Formula, Space group, System, Theory, Remark, Work function [eV], measured
ScVSi₄, F222, "(110) surface plane, 6.2 Å thick layer", PBEsol, -, 3.96, -
Ni2GeSi, Pmn21, "(010) surface, 16.2 Å film", LDA, -, 4.94, -
FeSe, P4/nmm, "nanosheet, N = 3 layers", LDA, doubtful, 4.58, "FeSe (P4/nmm): work function = 5.05 eV (on the (001) face, by laser photoemission, on a cleaved crystal)"
GeScSbSe4, R3m, "sheet, 1 layer", vdW-DF-cx, doubtful, 4.96, -
CaAg, Cmcm, "(010) surface plane, 22.8 Å thick layer", PBE, -, 2.70, -
Co₂PtCu, Pmmm, "(110) surface plane, 8.4 Å thick layer", PBEsol, -, 5.25, -
gamma-TiCu, P4/nmm, "(001) surface plane, 17.5 Å thick layer", PBE, -, 4.16, -
gamma-FeSi₂, -, "(111) surface plane, 6.2 Å thick layer", PBE, -, 5.07, "FeSi2 (Cmce): work function = 4.7 eV (film, ultraviolet photoelectron spectroscopy)"
alpha-Sr2CrO4, I4/mmm, "(001) surface, 18.8 Å film", PBEsol, -, 2.52, -
hcp Cu, -, "(0001) surface plane, 10.6 Å thick layer", PBE+D3(BJ), -, 4.81, Cu (Fm-3m): work function = 4.59 eV
HfTiN, Pmn2₁, "(100) surface plane, 4.7 Å thick layer", PBE, -, 3.51, -
Ti, -, "slab model of the (0001) surface, thickness ≈ 12 Å, Cu substituted for the outermost Ti", PBEsol, -, 3.73, -
CoNi₂Al₃, P3̄m1, "(101̄0) surface plane, 7.0 Å thick layer", r²SCAN+rVV10, -, 4.53, -
Sc₂SeTe₂, R3̄m, "nanosheet, N = 2 layers", LDA, -, 5.39, -
Nb₃Mo₄, C2/m, "(100) surface plane, 10.1 Å thick layer", r2SCAN, -, 4.08, -
C1b MnPtSb, -, "(110) surface plane, 8.8 Å thick layer", BLYP, -, 4.04, -
GeSb₂Se₄, R3m, "nanosheet, N = 2 layers", r²SCAN+rVV10, doubtful, 4.52, -
2H-TaS₂, -, "nanosheet, 1-layer", r²SCAN+rVV10, -, 6.07, TaS2 (P63/mmc): work function = 5.6 eV
ordered PtGe₀.₅Si₀.₅, -, "slab model of the (100) surface, ~10 Å thick ({110} of the parent tetragonal lattice), outermost Ge replaced by Pb", PBEsol, -, 3.92, -
SiC, Ama2, "(100) surface plane, 5.7 Å thick layer", r2SCAN, -, 4.70, SiC (phase not stated): work function = 3.5 eV (thermionic emission)
NiCuAl₂, Imm2, "(100) surface plane, 4.1 Å thick layer", PBEsol, -, 4.57, -
In, -, "slab model of the (001) surface, thickness ≈ 12 Å, Mg substituted for the outermost In", PBE, -, 3.35, -
TiPtSe₂Te₂, P3m1, "nanosheet, N = 2 layers", r²SCAN+SOC, doubtful, 5.07, -
Ga, Cmce, "(100) surface plane, 6.8 Å thick layer", PBEsol, -, 4.55, Ga (Cmce): work function = 4.2 eV (metallic)
Nb₂Cr₂CN, P2₁/m, "(010) surface plane, 6.1 Å thick layer", HSE06, doubtful: this k-mesh is coarse for a metal, 3.70, -
As3P, R-3m, "(10-11) surface, 10.8 Å film", LDA, -, 4.75, -
W₂Mo, C2/m, "(100) surface plane, 19.1 Å thick layer", LDA, -, 4.34, -
Pt₃Hg, Pm3̄m, "(111) surface plane, 4.6 Å thick layer", r²SCAN+rVV10, -, 5.22, -
TiCrS2, P-3m1, "(10-10) surface, 8.8 Å film", PBE, -, 4.39, -
aurostibite (AuSb₂), -, "(001) surface plane, 13.6 Å thick layer", revPBE, -, 4.11, -
Zr2S3Te, -, sheet, PBEsol, doubtful, 5.12, -
rhombohedral Sb, -, "(0001) surface plane, 7.4 Å thick layer", PBE, -, 4.32, "Sb (rhombohedral, R-3m): work function = 4.6 eV"